Simulation summary

CoAu3Sn4 (P-3m1, No. 164)
functional: MVS
average DOS within approximately ±0.2 eV of the Fermi level: 0.380 states/eV per atom

HfTi2SnS8 (P3m1, No. 156), 2 GPa
functional: rVV10
remark: doubtful: the gap is so narrow that the bands may be inverted
hole effective mass m_h* harmonically averaged over directions: 0.725 m₀

LaNi4Al (Cmmm)
functional: GGA-PBEsol
average DOS within approximately ±0.2 eV of the Fermi level: 0.456 states/eV per atom

Ti2MoCo6Ni3 (R3m, No. 160)
functional: EAM (force field)
remark: without LO-TO splitting
highest-frequency Γ mode without LO–TO splitting: 337 cm^-1

ilmenite-type ZnSiO3
functional: SOGGA
m_e*: 0.34 m₀

C2H8INOGe (P-1, No. 2), 4.5 GPa
functional: HSE06+D3
lattice parameter a: 5.944 Å
b-axis length: 5.814 Å
lattice constant c: 8.532 Å
ρ_calc: 3.132 g cm⁻³
mean NN distance: 1.334 Å
average of the 2 shortest interatomic distances from the I site: 2.687 Å

YMnTiSn2 (I-4m2, No. 119)
functional: GGA-PBEsol
remark: doubtful
formation energy from the elements: -0.3 eV atom⁻¹

CoPd2 (I4/mmm, No. 139)
functional: GGA-PBEsol
cell volume per atom: 13 A^3/atom

KNa2YCl6 (R3, No. 146), (0001) in-plane biaxial strain of +1.5%
functional: MACE-MPA-0 (machine-learned potential)
cell volume per atom: 30 A^3/atom

HfIrSn (F-43m)
functional: PET-OMat-S (machine-learned potential)
incompressibility: 137 GPa

BaLaBS4 (C2/m, No. 12)
functional: r2SCAN meta-GGA
calculated E_gap: 2.5 eV

NbC (Fm-3m, No. 225), same cell size and shape as HfC
functional: r2SCAN meta-GGA
incompressibility: 214 GPa
measured: NbC (Fm-3m): bulk modulus = 281 GPa (powder, synchrotron X-ray diffraction in a diamond anvil cell to 38 GPa)

ScBN2 (C2/m)
functional: rev-vdW-DF2
average DOS within approximately ±0.2 eV of the Fermi level: 0.106 states/eV per atom

Ga3AlN2As2 (P3m1, No. 156)
functional: TASK
average DOS within approximately ±0.2 eV of the Fermi level: 0.058 states/eV per atom

C14H12Cl6Si2 (P-1)
functional: rVV10
remark: doubtful: the cell isn't fully relaxed
hole effective mass m_h* harmonically averaged over directions: 5.388 m₀

β′-TaRu, -0.75% [001] uniaxial strain
functional: r2SCAN meta-GGA
average transverse strain: 0.262 %

TiNb5NiPt (Pmm2, No. 25), (100) in-plane biaxial strain of +1.5%
functional: HISS+SOC
calculated E_gap: 0.0 eV

C14N2H6SeS (P1, No. 1)
functional: r2SCAN+D3(BJ)
calculated E_gap: 1.6 eV

Ba2UMnS6 (Fm-3m, No. 225)
functional: MGGAC
net magnetization: 0.5 Bohr magnetons per atom

ScCr2AlO6 (R3, No. 146)
functional: HSE06 hybrid DFT
C44: 134.1 GPa
largest on-site spin moment: 2.624 μ_B
ν_H: 0.277
polycrystalline P-wave velocity: 9.226 km s⁻¹
S-wave velocity of the polycrystalline material: 5.126 km s⁻¹
Debye temperature from elastic constants: 793.8 K

LaFeO3 (R-3c, No. 167), 90° spin spiral
functional: HSE06 hybrid DFT
largest on-site spin moment: 3.928 μ_B
measured: LaFeO3 (orthorhombic perovskite, Pnma): ordered moment = 4.6 μB (for Fe)

RuCo2CuAl4 (I4/mmm)
functional: r2SCAN meta-GGA
cell volume per atom: 12 A^3/atom

Heusler TiCu2Al, (111) in-plane biaxial strain of -2.4%
functional: r2SCAN meta-GGA
average DOS within approximately ±0.2 eV of the Fermi level: 0.388 states/eV per atom
average Fermi velocity: 5.407 10⁵ m/s
energy difference ΔE with respect to the unstrained lattice: 17.22 meV per atom
average in-plane stress (σ_xx + σ_yy)/2 (tensile > 0): -8.612 GPa

Sr3Bi2Se6 (R-3m, No. 166)
functional: rev-vdW-DF2
cell volume per atom: 30 A^3/atom